With PBEsol, we obtain for Pd3Cu (space group Cmmm) (biaxial ε∥ = -1.6%, (001) plane) a density of states within about 0.2 eV of the Fermi level of 1.092 states/eV per atom, a mean Fermi velocity of 3.327 10⁵ m/s and a mean in-plane stress, positive in tension of -4.859 GPa.
With PBEsol, we obtain for Hf5Nb (space group Pmm2) (fixed Ti5Nb cell) a density of states within about 0.2 eV of the Fermi level of 0.912 states/eV per atom.
Calculations on LaCrGe3 (space group P63/mmc) with r2SCAN yield a density of states within about 0.2 eV of the Fermi level of 0.405 states/eV per atom, a spin polarisation near the Fermi level of 33.07 % and a largest spin moment on one atom of 2.349 μB. Experiment gives it an ordered moment of 1.25 μB (hexagonal BaNiO3-type, for Cr).
With r2SCAN, we obtain for CoNiAu2Sn4 (space group P2/m) (biaxial ε∥ = +3%, (100) plane) a density of states within about 0.2 eV of the Fermi level of 0.486 states/eV per atom, an energy relative to the unstrained cell of 19.55 meV/atom and a mean in-plane stress, positive in tension of 5.289 GPa.
With LDA, we obtain for SmY (space group P63/mmc) (remark: not the ground state) a density of states within about 0.2 eV of the Fermi level of 2.943 states/eV per atom, a mean Fermi velocity of 0.986 10⁵ m/s, a spin polarisation near the Fermi level of 53.50 % and a largest spin moment on one atom of 6.463 μB.
With PBEsol, we obtain for SrSnBi2 (space group I4/mmm) (+0.8% uniaxial deformation along [110]) a density of states within about 0.2 eV of the Fermi level of 0.593 states/eV per atom, an energy relative to the unstrained cell of 0.287 meV/atom and a uniaxial stress, positive in tension of 0.295 GPa.
With r2SCAN, we obtain for InS (space group Pnma) a density of states within about 0.2 eV of the Fermi level of 0.189 states/eV per atom and an energy relative to the Pnnm structure of 118.6 meV/atom.
With PBEsol, we obtain for AlCu (space group P-6m2) (-2% uniaxial deformation along [1-100]) a density of states within about 0.2 eV of the Fermi level of 0.238 states/eV per atom, a mean Fermi velocity of 8.248 10⁵ m/s, an energy relative to the unstrained cell of 1.446 meV/atom and a uniaxial stress, positive in tension of -2.422 GPa.
With MS2, we obtain for Mn2SbPb (space group P-6m2) (biaxial ε∥ = -1%, (0001) plane) a density of states within about 0.2 eV of the Fermi level of 0.424 states/eV per atom, a mean Fermi velocity of 6.070 10⁵ m/s, a spin polarisation near the Fermi level of 1.29 % and a largest spin moment on one atom of 3.508 μB.
With r2SCAN+rVV10, we obtain for HfTaNbN3 (space group Imm2) (at a pressure of 16 GPa) a density of states within about 0.2 eV of the Fermi level of 0.313 states/eV per atom.
With WC, we obtain for MoZrN2 (space group Pnnm) (fixed MoRuN2 cell) a density of states within about 0.2 eV of the Fermi level of 0.379 states/eV per atom.
With PBEsol, we obtain for Ba3La2Bi3 (space group P-4m2) a density of states within about 0.2 eV of the Fermi level of 1.228 states/eV per atom.
With PBE, we obtain for TiMo2B6 (space group R-3m) a density of states within about 0.2 eV of the Fermi level of 0.427 states/eV per atom.
With PBE, we obtain for NiCoO2 (space group R-3m) (fixed PtCoO2 cell) (remark: doubtful) a density of states within about 0.2 eV of the Fermi level of 0.683 states/eV per atom and a spin polarisation near the Fermi level of -9.89 %.
With PBE, we obtain for PtTe2 (space group P-3m1) (-1% biaxial strain in the (10-10) plane) a density of states within about 0.2 eV of the Fermi level of 0.415 states/eV per atom, a mean Fermi velocity of 5.388 10⁵ m/s, an energy relative to the unstrained cell of 1.526 meV/atom and a mean in-plane stress, positive in tension of -0.917 GPa.
With WC, we obtain for Zr6Al2CO (space group C2/m) (+2.4% biaxial strain in the (001) plane) a density of states within about 0.2 eV of the Fermi level of 0.650 states/eV per atom.
With PBEsol, we obtain for Cu2NiSn (space group Amm2) (+2% biaxial strain in the (001) plane, other dimensions held) a density of states within about 0.2 eV of the Fermi level of 0.450 states/eV per atom, an energy relative to the unstrained cell of 10.05 meV/atom and a mean in-plane stress, positive in tension of 5.976 GPa.
Calculations on Ta3PtSi4 (space group Pm) with PBE yield a density of states within about 0.2 eV of the Fermi level of 0.501 states/eV per atom.
Calculations on ZrVC2 (space group R-3m) ([11-20] axis strained by -3.6%, remaining dimensions unchanged) with LDA (VWN) yield a density of states within about 0.2 eV of the Fermi level of 0.431 states/eV per atom and a mean Fermi velocity of 4.062 10⁵ m/s.
Calculations on LiMg2Pd (space group Fm-3m) with r2SCAN yield a density of states within about 0.2 eV of the Fermi level of 0.375 states/eV per atom and a mean Fermi velocity of 8.874 10⁵ m/s.
With rev-vdW-DF2, we obtain for Al2SbF (space group P-6m2) (on the lattice of Ga2SbF) a density of states within about 0.2 eV of the Fermi level of 0.546 states/eV per atom.
With PBEsol, we obtain for rutile RhO2 ([110] axis strained by +2.25%, remaining dimensions unchanged) a density of states within about 0.2 eV of the Fermi level of 0.619 states/eV per atom, an energy relative to the unstrained cell of 7.028 meV/atom and a uniaxial stress, positive in tension of 9.965 GPa.
Calculations on Sr2CdInBi4 (space group I-4m2) with PBE yield a density of states within about 0.2 eV of the Fermi level of 0.291 states/eV per atom.
Calculations on NbTi3Ge4 (space group Pmmm) (+3% shear strain between [100] and [001]) with PBEsol yield a density of states within about 0.2 eV of the Fermi level of 0.583 states/eV per atom, an energy relative to the unstrained cell of 7.187 meV/atom and a shear stress of 4.853 GPa.
With WC, we obtain for Sr2TiTaO6 (space group P4/mmm) (+3% uniaxial strain along [100], other dimensions held) a density of states within about 0.2 eV of the Fermi level of 0.211 states/eV per atom, an energy relative to the unstrained cell of 12.13 meV/atom and a uniaxial stress, positive in tension of 9.887 GPa.
With r2SCAN, we obtain for BeNi (space group Pm-3m) a density of states within about 0.2 eV of the Fermi level of 0.469 states/eV per atom, a mean Fermi velocity of 4.561 10⁵ m/s, a Drude plasma energy (mean over directions) of 6.495 eV and a resistivity times mean free path, ρλ (mean over directions) of 6.929 10⁻¹⁶ Ω m².
Calculations on GeP3 (space group R-3m) (at a pressure of 2 GPa) with AM05 yield a density of states within about 0.2 eV of the Fermi level of 0.211 states/eV per atom.
Calculations on HFeSe2 (space group Pnnm) (biaxial ε∥ = +1.6%, (001) plane) with PBEsol yield a density of states within about 0.2 eV of the Fermi level of 0.497 states/eV per atom, a spin polarisation near the Fermi level of -1.07 %, a largest spin moment on one atom of 0.754 μB, an energy relative to the unstrained cell of 4.471 meV/atom and a mean in-plane stress, positive in tension of 3.137 GPa.
Calculations on ScTe2Sb3Se (space group R3m) (biaxial ε∥ = -2%, (10-10) plane) with LDA (remark: doubtful) yield a density of states within about 0.2 eV of the Fermi level of 0.175 states/eV per atom.
Calculations on ZrWN2 (space group R-3m) with r2SCAN yield a density of states within about 0.2 eV of the Fermi level of 0.439 states/eV per atom and a mean Fermi velocity of 6.312 10⁵ m/s.
With PBEsol, we obtain for Zr4Al2CN (space group P-3m1) ([11-20] axis strained by -4.5%, remaining dimensions unchanged) a density of states within about 0.2 eV of the Fermi level of 0.367 states/eV per atom, an energy relative to the unstrained cell of 31.28 meV/atom and a uniaxial stress, positive in tension of -13.73 GPa.
With PBEsol, we obtain for Fe4N (space group Pm-3m) (+1% uniaxial deformation along [001]) (remark: doubtful) a density of states within about 0.2 eV of the Fermi level of 1.239 states/eV per atom.